First-principles data

compound & space group & case & functional & remark & result & observed \\
\hline
HfTiNi2Sn2 & Pmn21 & +4.5% (100) biaxial strain, out-of-plane dimension fixed & GGA-PBE & without LO-TO splitting & highest-frequency Γ mode without LO–TO splitting 216 1/cm & - \\
TiPtTe4 & P2/m & - & GGA-PBE & - & DOS near EF (about ±0.2 eV) 0.578 states/eV per atom; maximum local spin moment 0.000 μ_B & - \\
WNi2Al & Fm-3m & - & EAM (force field) & - & volume per atom 13.7 A^3/atom & - \\
AgHgFeF6 & P-31c & - & PBE+U & - & a 5.650 Å; unit-cell edge length c 9.690 Å & - \\
Mg6Zn2Te7Se & Imm2 & - & SevenNet-0 (machine-learned potential) & - & volume per atom 26.2 A^3/atom & - \\
ordered Sc0.5Al0.5N & Cm & using the GaAlN2 cell parameters & GGA-PBE & - & mean NN distance 1.893 Å; average nearest-neighbor distance at the 4-coordinate Sc site 2.011 Å & - \\
HfNiGe & F-43m & +2% biaxial strain in the (001) plane, other dimensions held & GGA-PBE & - & calculated Eg^dir 1.213 eV & - \\
rhombohedral double perovskite Ba2BiTaO6 & - & +1% (0001) biaxial strain & GGA-PBEsol & - & calculated Eg^dir 2.515 eV & Ba2BiTaO6 (R-3): band gap = 3.2 eV (film, 40 nm, optical absorption) \\
RuIr2Ni3Si3 & Amm2 & - & SevenNet-l3i5 (machine-learned potential) & - & bulk modulus B 248 GPa & - \\
KLaZr2O6 & Pmm2 & - & SevenNet-l3i5 (machine-learned potential) & - & isotropic shear modulus μ (Hill approximation) 58.89 GPa; VRH-averaged elastic modulus E 153.8 GPa; Poisson's ratio from the Hill-averaged bulk and shear moduli 0.306; longitudinal wave speed cL in a polycrystal 6.404 km/s; polycrystalline transverse sound velocity 3.388 km/s; Debye temperature ΘD from the average sound velocity 459.5 K & - \\
HfSn3O8 & Cmmm & 1.5 GPa & HSE06@PBE & - & calculated Eg^dir 2.655 eV & - \\
ordered AlAs0.75Sb0.25 & Pmm2 & - & PBEsol+D3 & - & calculated band-gap energy 0.72 eV & - \\
In3PAsBi & Imm2 & - & GGA-PBEsol & - & volume per atom 30.2 A^3/atom & - \\
CeRuPO & P4/nmm & 15 GPa & DFT-LDA & - & maximum local spin moment 0.180 μ_B & - \\
Bi2Se3 & Pnma & -1.6% (010) biaxial strain & PBE+D3(BJ) & - & volume per atom 26.9 A^3/atom & unstrained Bi2Se3 (Pnma): volume = 28.11 Å³/atom (diffraction) \\
rock-salt NaBr & Fm-3m & - & GGA-PBE & - & direction-averaged hole mass mh (harmonic mean) 1.058 mₑ & - \\